Crystal; Symmetry; System; Theory; V/N [Å³/atom]; experiment
Cu2S; P3121; without spin polarization; r2SCAN; 14.4; Cu2S (P43212): volume 15.02 Å³/atom (diffraction)
Ge5KY4; Cmcm; -; r2SCAN; 24.3; -
Al2NiS3; Cmc21; -; r2SCAN; 17.6; -
phenakite (Be2O4Si); -; -; r2SCAN; 8.8; volume 8.82 Å³/atom (diffraction)
CuO4Tc; P3121; -; r2SCAN+U; 16.5; -
C16Ca4Hg2NaTl; P-3m1; -; r2SCAN+rVV10; 14.8; -
Al3Mo8N16; R-3m; -; r2SCAN; 9.5; -
CsTi3Bi5; P6/mmm; -; r2SCAN+rVV10; 30.2; -
K4MnNb2Te8; P-1; -; r2SCAN+rVV10; 37.8; -
Ca36N11RhTe18; P321; -; HSEsol; 24.5; -
LiMgGaTe3; I-42d; -; r2SCAN+rVV10; 30.8; -
Ho5Pt3; P4/ncc; -; PBEsol; 23.1; -
In15IrMo8O48; Fmm2; -; r2SCANh; 12.1; -
AlCdF6Li; P6322; -; vdW-DF-cx; 11.6; -
GaNi6Si; P4/mmm; -; r2SCAN; 10.7; -
Cu3Mg2O6Ta; P63/mcm; -; r2SCAN; 11.8; -
GeI4Zn; Cmcm; -; r2SCAN; 36.8; -
Ba3Br2H4Na2S; I4/mmm; -; HSEsol; 22.9; -
B3Hf3Sn2; P-6m2; -; r2SCAN; 15.3; -
AgBF10Hg; R-3; -; r2SCAN+rVV10; 12.5; -
CaH6N2O6P2; P21/c; -; r2SCAN+rVV10; 9.5; -
O13Si4V2; C2; -; r2SCAN+U; 14.0; -
ThAsS; P4/nmm; -; r2SCAN; 22.6; -
AgAu3O8Sc4; R-3m; -; PBEsol; 13.5; -
La16O64PdTi15Tl16; P4mm; -; r2SCAN+U+rVV10; 14.9; -
Cs3InO3; P21/c; -; HSE06; 25.6; -
TaW2Pt2; P4/mmm; -; r2SCAN; 16.1; -
In2ScSe6Tl3; C2/m; -; r2SCAN+rVV10; 26.5; -
CsErO2; P63/mmc; -; r2SCAN; 18.0; -
Ba2Sr2Ni7GaV8O32; P1; -; r2SCAN+U; 12.0; -
Ge4Y5; R3; -; r2SCAN; 25.3; Ge4Y5 (Pnma): volume 24.04 Å³/atom (298 K, diffraction)
Ba2PdF6; Cmce; -; r2SCAN+rVV10; 16.1; volume 18.02 Å³/atom (diffraction)